DFT results

Calculations on YCI (space group #12) with r2SCAN+D4 yield a mean atomic volume of 24.9 Å3/atom. Experimentally, YCI (C2/m) has a volume of 24.03 Å³/atom (diffraction).